{"formula": "SnSb₂S₂Te₂", "case": "freestanding sheet, +0.5% biaxial strain in its plane", "xc": "PET-OMAD-S (machine-learned potential)", "remark": "without LO-TO splitting", "maximum zone-center phonon frequency (no LO-TO splitting) [cm^-1]": 234}
{"formula": "RuPt2Ni", "sg": "P4/mmm", "xc": "PBE", "remark": "without LO-TO splitting", "maximum zone-center phonon frequency (no LO-TO splitting) [cm^-1]": 209}
{"formula": "Y₂CuS₄", "sg": "#139", "xc": "PBE", "remark": "without LO-TO splitting", "maximum zone-center phonon frequency (no LO-TO splitting) [cm^-1]": 470}
{"formula": "AlBN₂", "sg": "#156", "case": "-4.5% biaxial strain in the (0001) plane", "xc": "PBE", "remark": "without LO-TO splitting", "maximum zone-center phonon frequency (no LO-TO splitting) [cm^-1]": 1162}
{"formula": "ZnTe", "experiment": "highest zone-centre phonon = 177 cm⁻¹ (zinc blende, single crystal, 300 K, off-resonance Raman)", "xc": "LDA", "remark": "without LO-TO splitting", "maximum zone-center phonon frequency (no LO-TO splitting) [cm^-1]": 191}
{"formula": "Zr₅Al₂C₃", "sg": "#166", "xc": "PET-OMAD-S (machine-learned potential)", "remark": "without LO-TO splitting", "maximum zone-center phonon frequency (no LO-TO splitting) [cm^-1]": 573}
{"formula": "NbAl₅", "sg": "#182", "case": "-0.8% uniaxial strain along [0001]", "xc": "PBE", "remark": "without LO-TO splitting", "maximum zone-center phonon frequency (no LO-TO splitting) [cm^-1]": 367}
{"formula": "cubic perovskite CsCdF₃", "sg": "#221", "xc": "r2SCAN", "remark": "without LO-TO splitting", "maximum zone-center phonon frequency (no LO-TO splitting) [cm^-1]": 386}
{"formula": "SnGeO4", "sg": "Cmmm", "xc": "LDA", "remark": "without LO-TO splitting", "maximum zone-center phonon frequency (no LO-TO splitting) [cm^-1]": 800}
{"formula": "MgZn₅Se₃Te₃", "sg": "#156", "case": "+1.12% shear strain between [11-20] and [0001]", "xc": "CHGNet 0.3.0 (machine-learned potential)", "remark": "without LO-TO splitting", "maximum zone-center phonon frequency (no LO-TO splitting) [cm^-1]": 249}
{"formula": "ReSTe", "sg": "R3m", "xc": "LDA", "remark": "without LO-TO splitting", "maximum zone-center phonon frequency (no LO-TO splitting) [cm^-1]": 390}
{"formula": "TiHfO₄", "sg": "#65", "case": "on the lattice of SnHfO4", "xc": "PBEsol", "remark": "without LO-TO splitting", "maximum zone-center phonon frequency (no LO-TO splitting) [cm^-1]": 707}
{"formula": "InAuS₃", "sg": "#15", "xc": "PBE", "remark": "without LO-TO splitting", "maximum zone-center phonon frequency (no LO-TO splitting) [cm^-1]": 322}
{"formula": "MgAgP", "sg": "Pnma", "case": "-1.5% biaxial strain in the (001) plane", "xc": "CHGNet 0.3.0+D3(BJ) (machine-learned potential)", "remark": "without LO-TO splitting", "maximum zone-center phonon frequency (no LO-TO splitting) [cm^-1]": 302}
{"formula": "AlBNP", "sg": "#187", "case": "+1.5% biaxial strain in the (0001) plane", "xc": "PET-OMat-S+D3(BJ) (machine-learned potential)", "remark": "without LO-TO splitting", "maximum zone-center phonon frequency (no LO-TO splitting) [cm^-1]": 978}
{"formula": "CdN₂", "sg": "#139", "xc": "PBEsol", "remark": "without LO-TO splitting", "maximum zone-center phonon frequency (no LO-TO splitting) [cm^-1]": 2440}
{"formula": "Ti₂Ta₂Co₅Ni", "sg": "#99", "xc": "PET-OMat-S (machine-learned potential)", "remark": "without LO-TO splitting", "maximum zone-center phonon frequency (no LO-TO splitting) [cm^-1]": 273}
{"formula": "MgSn₂Zn₃Se₆", "sg": "#157", "xc": "PET-OMat-S+D3(BJ) (machine-learned potential)", "remark": "without LO-TO splitting", "maximum zone-center phonon frequency (no LO-TO splitting) [cm^-1]": 275}
{"formula": "Ba5Cl2Br8", "sg": "P4/n", "xc": "PET-MAD-S 1.6 (machine-learned potential)", "remark": "without LO-TO splitting", "maximum zone-center phonon frequency (no LO-TO splitting) [cm^-1]": 181}
{"formula": "Cd₃BeS₂Se₂", "sg": "#156", "xc": "PBE", "remark": "without LO-TO splitting", "maximum zone-center phonon frequency (no LO-TO splitting) [cm^-1]": 504}
{"formula": "Ca₂CuGe", "sg": "#38", "xc": "PET-OMat-S (machine-learned potential)", "remark": "without LO-TO splitting", "maximum zone-center phonon frequency (no LO-TO splitting) [cm^-1]": 224}
{"formula": "Zr₃C₂", "sg": "#194", "xc": "PET-MAD-S 1.6 (machine-learned potential)", "remark": "without LO-TO splitting", "maximum zone-center phonon frequency (no LO-TO splitting) [cm^-1]": 583}
{"formula": "CuAlTe₂", "sg": "#160", "xc": "PET-MAD-S 1.6 (machine-learned potential)", "remark": "without LO-TO splitting", "maximum zone-center phonon frequency (no LO-TO splitting) [cm^-1]": 373}
{"formula": "LuCuAsI", "sg": "#156", "xc": "PET-OMat-S+D3(BJ) (machine-learned potential)", "remark": "without LO-TO splitting", "maximum zone-center phonon frequency (no LO-TO splitting) [cm^-1]": 258}